{"formula": "Mn-Ag-Ga compound MnAgGa₂", "sg": "#123", "xc": "MACE-MPA-0 (machine-learned potential)", "volume [Å³/atom]": 15.4}
{"formula": "MgBe2Zn2S5", "sg": "R3m", "case": "-1% biaxial strain in the (10-10) plane", "xc": "r²SCAN", "volume [Å³/atom]": 17.9}
{"formula": "TaTi₃C₂V₂", "sg": "#25", "xc": "r²SCAN", "volume [Å³/atom]": 14.2}
{"formula": "cesium chromium selenide CsCr₅Se₈", "sg": "#12", "case": "pressurized to 0.5 GPa", "xc": "r²SCAN", "volume [Å³/atom]": 22.2}
{"formula": "nickel cobalt sulfide NiCo₂S₄", "sg": "#227", "case": "-3% (001) biaxial strain", "xc": "GGA-PBEsol", "volume [Å³/atom]": 13.4}
{"formula": "Ag6SeO6", "sg": "R-3", "case": "-1% biaxial strain in the (11-20) plane", "xc": "HSE", "volume [Å³/atom]": 14.0}
{"formula": "Ba₂Si₃O₈", "sg": "#4", "case": "+0.75% (001) biaxial strain", "xc": "rigid-ion Morse (force field)", "volume [Å³/atom]": 16.2, "experimental value": "unstrained Ba2Si3O8 (P21): volume = 15.67 Å³/atom (diffraction)"}
{"formula": "Ta₃HfSi₂Ge₂", "sg": "#6", "xc": "r²SCAN", "volume [Å³/atom]": 16.3}
{"formula": "TaSi₃C₄", "sg": "#38", "case": "pressurized to 6 GPa", "xc": "r²SCAN", "volume [Å³/atom]": 11.1}
{"formula": "1T-NbTe₂", "xc": "rev-vdW-DF2", "volume [Å³/atom]": 26.5, "experimental value": "NbTe2 (C2/m): volume = 26.20 Å³/atom (diffraction)"}
{"formula": "PbCdF4", "sg": "P4/mmm", "xc": "mBEEF", "volume [Å³/atom]": 15.5}
{"formula": "W3Si4C7", "sg": "R3m", "case": "at 7.5 GPa", "xc": "r²SCAN", "volume [Å³/atom]": 11.1}
{"formula": "ZnPb₄S₄Se", "sg": "#160", "xc": "GGA-PBEsol", "volume [Å³/atom]": 24.1}
{"formula": "Al₃GaBN₅", "sg": "#8", "xc": "GGA-PBEsol", "volume [Å³/atom]": 9.6}
{"formula": "strontium tungsten fluoride SrWF₆", "sg": "#166", "xc": "MACE-MPA-0 (machine-learned potential)", "volume [Å³/atom]": 14.6}
{"formula": "beryllium zinc lead arsenide BeZnPb₂As₄", "sg": "#121", "xc": "GGA-PBEsol", "volume [Å³/atom]": 24.7}